Calculated properties

HoAu [Pm-3m] | DFT (PBE) | B_0: 90 GPa
rock-salt LaSe [Fm-3m] | r2SCAN meta-GGA | B_0: 73 GPa; vs experimental value: bulk modulus 74 GPa (powder, synchrotron X-ray diffraction in a diamond anvil cell)
BaCs2XeO6 [No. 225] | r2SCAN meta-GGA | B_0: 67 GPa
BiSrK [No. 129] | r²SCAN+rVV10 | B_0: 16 GPa